Formula  Symmetry  System  Theory  Remark  Result  experiment
AuSn3  Pm-3m  -  DFT-PBEsol  -  volume 23.9 Å³ per atom  -
Ba2BiTaO6  R-3  -1% uniaxial strain along [1-100]  DFT-PBE  doubtful: the cells may differ in a second way, such as a distortion that only some of them made, so their differences needn't come from the stated change  electron effective mass 0.49 electron masses  -
cubic lanthanum aluminum oxide  -  +2.25% biaxial strain in the (001) plane, other dimensions held  MACE-MPA-0+D3(BJ) (machine-learned potential)  -  lowest optical phonon at the zone centre (negative if imaginary) 100.3 cm⁻¹  -
Co3Pd4Ni3  Cm  -  EAM (force field)  -  lowest optical phonon at the zone centre (negative if imaginary) 78.61 cm⁻¹  -
indium monosulfide (InS)  -  freestanding sheet  HSE06@PBE  -  calculated band gap 2.77 eV  -
In2Ga2AsPSb2  Pm  -  PET-OMat-S+D3(BJ) (machine-learned potential)  -  formation energy -0.10 eV per atom  -
diindium pentatelluride (In2Te5)  I4/m  -  PET-OMat-S (machine-learned potential)  -  shear modulus (Hill average) 14.30 GPa; Young's modulus (Hill average) 32.55 GPa; elastic constant C11 30.07 GPa; elastic constant C12 -4.07 GPa; elastic constant C13 11.68 GPa; elastic constant C33 54.71 GPa  -
21R-silicon carbide  R3m  +1.2% biaxial strain in the (0001) plane  GFN1-xTB (tight binding)  -  electron effective mass 0.58 electron masses  unstrained SiC (α, wurtzite, P63mc): electron mass 0.6 m_e
ordered Ga0.625Al0.375Sb0.375As0.625  P3m1  -  PET-OMAD-S (machine-learned potential)  -  formation energy -0.23 eV per atom  -
Mo3ReSe8  Pmm2  -  r2SCAN+rVV10  -  density 7.421 g/cm³; mean distance to the nearest neighbour 2.518 Å; lattice constant a 3.291 Å; lattice constant b 13.10 Å; lattice constant c 5.742 Å; mean distance from the Se site to its 3 nearest neighbours 2.531 Å  -
cupric bromide (CuBr2)  P-3m1  -  vdW-DF2  without LO-TO splitting  highest zone-center phonon 140 cm⁻¹  -
Na2Si2O5  Ccc2  -  HSE06@PBE  -  calculated band gap 6.09 eV  -
Sn2Ge5Se7  C2/m  -  SevenNet-l3i5 (machine-learned potential)  -  volume 24.4 Å³ per atom  -
Li3Al2GaO6  C2/m  -  LDA+U  -  calculated smallest direct gap 5.396 eV  -
ordered Ta0.5Nb1.5CN  Pm  -  DFT-PBEsol  -  density of states within about 0.2 eV of the Fermi level 0.503 states/eV per atom  -
Chevrel-phase Mo6PbS8  -  -  MS2  doubtful: the average over energy may be far from the value at the Fermi level itself, and can even change the other way  density of states within about 0.4 eV of the Fermi level 0.498 states/eV per atom  -
ordered Sn0.2Si0.8C  R3m  +3% uniaxial strain along [11-20], other dimensions held  GFN1-xTB (tight binding)  doubtful  electron effective mass 0.66 electron masses  -
rock-salt hafnium mononitride  -  -  DFT-PBE  without LO-TO splitting  highest zone-center phonon 485 cm⁻¹  -
Ga3P2As  I-4m2  -  PET-OMAD-S (machine-learned potential)  -  volume 20.9 Å³ per atom  -
w-aluminum nitride  -  on the lattice of GaN  PET-OMAD-S (machine-learned potential)  without LO-TO splitting  highest zone-center phonon 649 cm⁻¹  AlN (F-43m): highest zone-centre phonon 646 cm⁻¹ (film, infrared spectroscopic ellipsometry)
SnGe4Pb  P3m1  -  DFT-PBE  without LO-TO splitting  highest zone-center phonon 230 cm⁻¹  -
InAl2Sb3  P3m1  -  DFT-r2SCAN  -  transverse speed of sound in a polycrystal 2.462 km/s; elastic Debye temperature 258.6 K  -
CsSnClBr2  P4/mmm  -  DFT (LDA)  -  volume 35.4 Å³ per atom  -
ordered HgSe0.5Te0.5  Pmmm  -  PET-OMat-S (machine-learned potential)  -  formation energy 0.00 eV per atom  -